Simulation summary

At the r2SCANh level, PbCdSnSe3 (space group C2) shows an onset of strong absorption (10 per μm) of 1.718 eV, a reflectance at 589 nm of 45.66 %, a refractive index at 589 nm of 4.888, an extinction coefficient at 589 nm of 1.146, a refractive index at 193 nm of 1.167 and an extinction coefficient at 193 nm of 1.715.
According to HSE06, Yb6O6SeS2 (space group P-31m) has an onset of strong absorption (10 per μm) of 5.538 eV, a reflectance at 589 nm of 13.80 %, a refractive index at 589 nm of 2.182, an extinction coefficient at 589 nm of 0.000, a refractive index at 193 nm of 2.748 and an extinction coefficient at 193 nm of 0.770.
At the r2SCAN level, HfTeSCl2 (space group Cm) shows an onset of strong absorption (10 per μm) of 1.928 eV, a reflectance at 589 nm of 27.41 %, a refractive index at 589 nm of 2.964, an extinction coefficient at 589 nm of 0.788, a refractive index at 193 nm of 1.926 and an extinction coefficient at 193 nm of 1.011.
At the r2SCAN level, iron(III) tantalate (space group C2/m) shows an onset of strong absorption (10 per μm) of 2.812 eV, a reflectance at 589 nm of 17.98 %, a refractive index at 589 nm of 2.473, an extinction coefficient at 589 nm of 0.000, a refractive index at 193 nm of 2.158 and an extinction coefficient at 193 nm of 1.152.
At the r2SCAN level, AgGaP2S6 (space group C2) shows an onset of strong absorption (10 per μm) of 3.138 eV, a reflectance at 589 nm of 23.94 %, a refractive index at 589 nm of 2.901, an extinction coefficient at 589 nm of 0.196, a refractive index at 193 nm of 2.487 and an extinction coefficient at 193 nm of 1.606.
At the HSE06 level, InAl4As2Sb3 (space group Cm) shows an onset of strong absorption (10 per μm) of 2.531 eV, a reflectance at 589 nm of 32.60 %, a refractive index at 589 nm of 3.654, an extinction coefficient at 589 nm of 0.165, a refractive index at 193 nm of 1.092 and an extinction coefficient at 193 nm of 2.542.
At the r2SCAN+rVV10 level, chalcopyrite CdGeP2 (space group I-42d) shows an onset of strong absorption (10 per μm) of 2.097 eV, a reflectance at 589 nm of 40.66 %, a refractive index at 589 nm of 4.463, an extinction coefficient at 589 nm of 0.490, a refractive index at 193 nm of 1.519 and an extinction coefficient at 193 nm of 2.465. When it is measured, the refractive index is 3.15 (chalcopyrite, at 10600 nm).
According to mTASK, boron monoselenide (space group R-3m) has an onset of strong absorption (10 per μm) of 4.471 eV, a reflectance at 589 nm of 19.04 %, a refractive index at 589 nm of 2.548, an extinction coefficient at 589 nm of 0.000, a refractive index at 193 nm of 3.625 and an extinction coefficient at 193 nm of 1.208.
According to HSE06, Mg3SnSTeSe2 (space group Cm) has an onset of strong absorption (10 per μm) of 2.414 eV, a reflectance at 589 nm of 31.46 %, a refractive index at 589 nm of 3.555, an extinction coefficient at 589 nm of 0.024, a refractive index at 193 nm of 1.837 and an extinction coefficient at 193 nm of 2.009.
At the HSE06 level, Ti2Pt2InSb (space group I-42d) shows an onset of strong absorption (10 per μm) of 2.014 eV, a reflectance at 589 nm of 51.13 %, a refractive index at 589 nm of 5.897, an extinction coefficient at 589 nm of 0.832, a refractive index at 193 nm of 1.974 and an extinction coefficient at 193 nm of 2.466.
At the r2SCAN level, Fe substituting for Ru in Ca2LaRuO6 (space group R-3) (1 in 4) shows an onset of strong absorption (10 per μm) of 2.040 eV, a reflectance at 589 nm of 25.95 %, a refractive index at 589 nm of 2.948, an extinction coefficient at 589 nm of 0.583, a refractive index at 193 nm of 2.116 and an extinction coefficient at 193 nm of 1.011.
At the HSE06 level, FrAg3S2 (space group P-3m1) shows an onset of strong absorption (10 per μm) of 3.613 eV, a reflectance at 589 nm of 12.26 %, a refractive index at 589 nm of 2.077, an extinction coefficient at 589 nm of 0.000, a refractive index at 193 nm of 1.235 and an extinction coefficient at 193 nm of 1.141.
At the HSEsol level, Si2Sb2Te3S3 (space group P1) shows an onset of strong absorption (10 per μm) of 1.864 eV, a reflectance at 589 nm of 47.17 %, a refractive index at 589 nm of 5.067, a refractive index at 193 nm of 1.547 and an extinction coefficient at 193 nm of 2.033.
According to B1WC, ordered ZnAs1.25P0.75 (space group P1) has an onset of strong absorption (10 per μm) of 2.640 eV, a reflectance at 589 nm of 30.16 %, a refractive index at 589 nm of 3.437, an extinction coefficient at 589 nm of 0.000, a refractive index at 193 nm of 2.248 and an extinction coefficient at 193 nm of 2.674.
According to r2SCAN, ZrCuIn (space group F-43m) has an onset of strong absorption (10 per μm) of 0.371 eV, a reflectance at 589 nm of 48.27 %, a refractive index at 589 nm of 4.088 and an extinction coefficient at 589 nm of 2.391.
According to PBE0-1/3, Sn4Hg2Se2STe3 (space group Pm) has an onset of strong absorption (10 per μm) of 2.263 eV, a reflectance at 589 nm of 43.90 %, a refractive index at 589 nm of 4.925, an extinction coefficient at 589 nm of 0.082, a refractive index at 193 nm of 1.187 and an extinction coefficient at 193 nm of 2.067.
According to rev-vdW-DF2, LaBiO2I2 (space group P4mm) has an onset of strong absorption (10 per μm) of 2.959 eV, a reflectance at 589 nm of 26.19 %, a refractive index at 589 nm of 3.074, an extinction coefficient at 589 nm of 0.247, a refractive index at 193 nm of 1.688 and an extinction coefficient at 193 nm of 1.486.
According to r2SCAN+rVV10, Mg2AgGaSe4 (space group I-42m) has an onset of strong absorption (10 per μm) of 2.989 eV, a reflectance at 589 nm of 21.40 %, a refractive index at 589 nm of 2.719, an extinction coefficient at 589 nm of 0.089, a refractive index at 193 nm of 2.489 and an extinction coefficient at 193 nm of 1.651.
According to PBEsol, BiYO3 (space group Pna2_1) has an onset of strong absorption (10 per μm) of 3.332 eV, a reflectance at 589 nm of 19.87 %, a refractive index at 589 nm of 2.609, an extinction coefficient at 589 nm of 0.000, a refractive index at 193 nm of 2.179 and an extinction coefficient at 193 nm of 1.589.
According to HSE06, K4Li3AgTi2S8 (space group P1) has an onset of strong absorption (10 per μm) of 3.181 eV, a reflectance at 589 nm of 14.77 %, a refractive index at 589 nm of 2.248, an extinction coefficient at 589 nm of 0.029, a refractive index at 193 nm of 1.823 and an extinction coefficient at 193 nm of 1.060.
At the rVV10 level, LiRhSe2 (space group P-3m1) shows an onset of strong absorption (10 per μm) of 0.803 eV, a reflectance at 589 nm of 49.88 %, an extinction coefficient at 589 nm of 2.750 and a refractive index at 193 nm of 1.498.
At the HSE06 level, CdAl4SbAs3Se (space group Pm) shows an onset of strong absorption (10 per μm) of 3.065 eV, a reflectance at 589 nm of 28.69 %, a refractive index at 589 nm of 3.307, an extinction coefficient at 589 nm of 0.019, a refractive index at 193 nm of 1.571 and an extinction coefficient at 193 nm of 2.755.
According to optB86b-vdW, MoSiGe (space group P3_212) has an onset of strong absorption (10 per μm) of 0.959 eV, a reflectance at 589 nm of 53.66 %, a refractive index at 193 nm of 1.963 and an extinction coefficient at 193 nm of 3.769.
At the TM level, corundum-type In2O3 (space group R-3c) shows an onset of strong absorption (10 per μm) of 2.897 eV, a reflectance at 589 nm of 16.74 %, a refractive index at 589 nm of 2.361, an extinction coefficient at 589 nm of 0.218, a refractive index at 193 nm of 2.118 and an extinction coefficient at 193 nm of 0.963. When In2O3 (Ia-3) is measured, the refractive index is 2.093 (at 589.3 nm, minimum-deviation prism).
At the HSE06 level, LiTiRhPb (space group F-43m) shows an onset of strong absorption (10 per μm) of 1.954 eV, a reflectance at 589 nm of 57.05 %, a refractive index at 589 nm of 6.597, an extinction coefficient at 589 nm of 1.932, a refractive index at 193 nm of 1.511 and an extinction coefficient at 193 nm of 2.369.
At the r2SCAN level, silver aluminum sulfide (space group P3m1) shows an onset of strong absorption (10 per μm) of 3.148 eV, a reflectance at 589 nm of 23.52 %, a refractive index at 589 nm of 2.883, an extinction coefficient at 589 nm of 0.000, a refractive index at 193 nm of 2.694 and an extinction coefficient at 193 nm of 1.815. Experiment gives AgAlS2 (chalcopyrite, I-42d) a refractive index of 2.3.
According to HSE06, K2Al2Se3S (space group P1) has an onset of strong absorption (10 per μm) of 4.960 eV, a reflectance at 589 nm of 11.10 %, a refractive index at 589 nm of 1.999, an extinction coefficient at 589 nm of 0.000, a refractive index at 193 nm of 2.563 and an extinction coefficient at 193 nm of 1.120.
At the r2SCAN0 level, SrPbTi6O14 (space group Pm) shows an onset of strong absorption (10 per μm) of 5.374 eV, a reflectance at 589 nm of 13.94 %, a refractive index at 589 nm of 2.191, an extinction coefficient at 589 nm of 0.000, a refractive index at 193 nm of 2.897 and an extinction coefficient at 193 nm of 1.263.
At the HSE06 level, CdHgMg3Se5 (space group Cm) shows an onset of strong absorption (10 per μm) of 3.255 eV, a reflectance at 589 nm of 21.86 %, a refractive index at 589 nm of 2.720, an extinction coefficient at 589 nm of 0.290, a refractive index at 193 nm of 2.576 and an extinction coefficient at 193 nm of 1.926.
At the r2SCAN level, Cu2CdGeSe2S2 (space group Fmm2) shows an onset of strong absorption (10 per μm) of 1.591 eV, a reflectance at 589 nm of 27.47 %, a refractive index at 589 nm of 2.881, an extinction coefficient at 589 nm of 0.909, a refractive index at 193 nm of 2.265 and an extinction coefficient at 193 nm of 1.663.
According to r2SCAN, Be2Si2NAs3 (space group C2) has an onset of strong absorption (10 per μm) of 2.544 eV, a reflectance at 589 nm of 32.38 %, a refractive index at 589 nm of 3.638, an extinction coefficient at 589 nm of 0.100, a refractive index at 193 nm of 1.938 and an extinction coefficient at 193 nm of 2.701.
According to PBEsol, Mg3BeGe4P8 (space group C2) has an onset of strong absorption (10 per μm) of 2.043 eV, a reflectance at 589 nm of 37.44 %, a refractive index at 589 nm of 4.077, an extinction coefficient at 589 nm of 0.542, a refractive index at 193 nm of 1.519 and an extinction coefficient at 193 nm of 2.559.